Crystal & Symmetry & System & Method & Remark & Result & observed \\
\hline
CsO & Immm & +2% biaxial strain in the (100) plane, other dimensions held & vdW-DF-C09 & - & calculated energy band gap 1.96 eV & - \\
AlCoO3 & Pm-3m & - & SevenNet-l3i5 (machine-learned potential) & - & lowest ω_opt(Γ) (< 0 if imaginary) -416.6 cm^-1 & - \\
Cu2InGaO4 & P-3m1, #164 & - & DFT-r2SCAN & - & average volume per atom 12.3 Å^3/atom & - \\
alpha-PbO2-type tin(IV) oxide & - & - & HSE06@PBE & - & calculated energy band gap 2.61 eV & SnO2 (Pbcn): band gap 3.74 eV (film, optical transmission) \\
zinc blende cadmium(II) telluride & - & - & DFT-PBE & - & calculated energy band gap 0.58 eV & band gap 1.44 eV (cubic, direct) \\
pyrite-type titanium(IV) oxide & - & - & DFT-HSE06 & - & calculated energy band gap 2.84 eV & TiO2 (phase not stated): band gap 3.2 eV (pure) \\
AgSn & P-6m2, #187 & constrained to the AgAl lattice & DFT-PBEsol & without LO-TO splitting & top zone-centre optical mode 241 cm^-1 & - \\
Au3CuIn2 & P-6m2, #187 & at 12 gigapascals & DFT-PBEsol & - & average volume per atom 16.3 Å^3/atom & - \\
TaVN2 & Imm2, #44 & - & PET-OMat-S (machine-learned potential) & - & average volume per atom 9.9 Å^3/atom & - \\
SiSb & P63/mmc, #194 & - & DFT-r2SCAN & - & calculated energy band gap 0.00 eV & - \\
trilithium nitride (Li3N) & P6/mmm, #191 & +2% (0001) biaxial strain & MACE-MPA-0 (machine-learned potential) & - & strain energy per atom 4.253 meV per atom; average in-plane stress (tensile positive) 2.912 GPa & - \\
TaMoB4 & Pmmm & - & MACE-MPA-0 (machine-learned potential) & without LO-TO splitting & top zone-centre optical mode 771 cm^-1 & - \\
HCoO2 & Cmcm, #63 & - & DFT-r2SCAN & - & ΔEf -1.22 eV per atom & - \\
ruthenium oxide (RuO2) & P42/mnm, #136 & ε_biax = -3.6% in the (001) plane, all other strains zero & DFT-PBEsol & - & calculated energy band gap 0.00 eV & unstrained RuO2 (rutile, P42/mnm): band gap 0 eV (metallic, no gap) \\
ReMoO6 & Pmm2, #25 & uniaxial strain ε = -3% along [010] & DFT-PBEsol & - & maximum first-shell Mo–neighbour separation r_max 2.094 Å; average transverse strain 0.584 % & - \\
Na4Br3Cl & Pm-3m, #221 & - & PBEsol+D3 & - & average volume per atom 24.3 Å^3/atom & - \\